DFT results

In2Al4AsPSb4 (P3m1), +3.38% shear strain between [1-100] and [11-20] by r²SCAN (remark: doubtful: it includes the strain energy of another functional's geometry) → strain energy per atom 2.888 meV atom⁻¹
CrOBr, two-dimensional crystal by HSE06 → magnetization M 1.00 μB/atom
orthorhombic ordered In<sub>0.2</sub>Al<sub>0.8</sub>As<sub>0.8</sub>Sb<sub>0.2</sub> (Imm2, orthorhombic), -2.4% axial strain in the [100] direction by LDA → V/N 24.3 Å3/atom
trigonal ordered Cd<sub>0.5</sub>Zn<sub>0.5</sub>O (P3m1, trigonal), biaxially strained by +1.2% in the (0001) plane by PBE → V/N 14.8 Å3/atom
GaBAsSb (P3m1) by MACE-MPA-0 (machine-learned potential) (remark: doubtful: the cell is unstable against strain in DFT) → incompressibility 59 GPa
MgO (Fm-3m), at 10 GPa by r²SCAN → ε<sub>∞</sub> (isotropic average) 2.956, mean long-wavelength refractive index 1.719, Δn (n<sub>e</sub> − n<sub>o</sub>) 0.000; vs experiment: MgO (periclase, Fm-3m) at ambient pressure: refractive index = 1.73 (single crystal, visible); MgO (rocksalt, Fm-3m) at ambient pressure: electronic permittivity = 2.95 (single crystal, 295 K, infrared reflectance)
tetragonal WS<sub>3</sub> (P4/ncc, tetragonal) by PBEsol → harmonic average of the effective mass of holes over crystal directions 1.634 m_0
cubic SrCaAlTaO<sub>6</sub> (F-43m, cubic) by PBEsol → heat of formation -3.17 eV per atom
monoclinic ordered MgGe<sub>0.5</sub>Si<sub>0.5</sub>N<sub>2</sub> (Pc, monoclinic) by PBEsol → length of lattice vector a 5.084 Å, unit-cell parameter b 6.551 Å, c 5.380 Å, theoretical density 3.806 g/cc, mean nearest-neighbor separation 1.859 Å, lattice angle β of the conventional cell 90.04 °
NbSTe, two-dimensional crystal, constrained to the PtSTe lattice by PBE → density of states within about 0.2 eV of the Fermi energy 1.193 states/eV per atom
orthorhombic WAl<sub>2</sub> (Cmmm, orthorhombic) by PBEsol → density of states within about 0.2 eV of the Fermi energy 0.585 states/eV per atom, isotropic shear modulus μ (Hill approximation) 61.14 GPa, VRH-averaged elastic modulus E 162.4 GPa
GaAl6As7 (R3m), +3.38% shear strain between [0001] and [1-100] by PBE+D3(BJ) → m<sub>e</sub>* 0.10 m_0